* NaAgSc2O4 [P-3m1, No. 164]: PBEsol with ACBN0's U's mean ACBN0 U_p of the most electronegative anion 5.9 eV
* TaMoSb3S4 [P-1]: r2SCAN+D4 net spin moment 0.00 Bohr magnetons per atom
* Ta4HgTe2 [I4/mmm, No. 139]: r2SCAN meta-GGA crystal density 11.11 g/cm³, E_coh per atom 5.45 eV atom⁻¹, N(E_F) 0.69 per eV per atom
* Rb2MgZn2Sn2S8 [C2, No. 5]: derived from HSE06, and from the study of doping limits (r2SCAN, against HSE06's band edges) separation of the n-type and p-type Fermi-level pinning energies 0.62 eV
* MnFeSi [P3m1, No. 156]: r2SCAN meta-GGA calculated E_g 0.00 eV
* NdTaO4 [P21/c, No. 14]: PBE0 (remark: 4f moments left out) net spin moment 0.00 Bohr magnetons per atom
* ordered Mg0.5Zn0.5O [Fd-3m, No. 227]: an optimally tuned hybrid with spin-orbit coupling calculated E_g 5.58 eV; vs experiment: Mg0.5Zn0.5O (alloy, P63mc): band gap = 4.5 eV (film)
* Zr3MoSi4O16 [P-4m2, No. 115], spin-unpolarized: r2SCAN meta-GGA crystal density 4.71 g/cm³, E_coh per atom 6.72 eV atom⁻¹